Simulation summary

We ran PBE on intermetallic Ta5W4Os9Rh2 (space group I4/m) and found that its calculated band gap is 0.00 eV.

We ran GW (G0W0@r2SCAN) on ThTaN3 (space group Pm-3m) (start: r²SCAN) and found that its calculated band gap is 0.66 eV.

When the dysprosium titanium germanide DyTiGe (space group P4/nmm) is calculated with PBE (remark: 4f levels left out), the calculated band gap is 0.00 eV.

We ran HSE06 on the tantalum oxide Ta2O5 (space group C2) and found that its calculated band gap is 3.89 eV. Experiment gives Ta2O5 (Amm2) a band gap of 4.0 eV (powder, diffuse reflectance).

When HfB2O5 (space group I41/amd) is calculated with r2SCAN, the calculated band gap is 5.36 eV.

We ran HSE06 on ordered Hf0.25Zr0.75O2 (space group I-42m) and found that its calculated band gap is 5.83 eV.

When K2CaH4 (space group I4/mmm) is calculated with HSE06, the calculated band gap is 4.56 eV.

We ran r2SCAN on T-La2CuO4 (space group I4/mmm) and found that its calculated band gap is 0.87 eV.

When KNi3CrO8 (space group Cm) is calculated with r2SCAN, the calculated band gap is 0.00 eV.

When In2BaO2S2 (space group P-6m2) is calculated with HSE06, the calculated band gap is 3.06 eV.

When KBe2(BO3)F2 (space group R32) is calculated with DD-r2SCANH, the calculated band gap is 11.21 eV. Measurements on it find an optical gap of 8.45 eV (UV absorption edge).

When the potassium cerium sulfide K2CeS3 (space group Cmmm) is calculated with HSE06, the calculated band gap is 1.67 eV.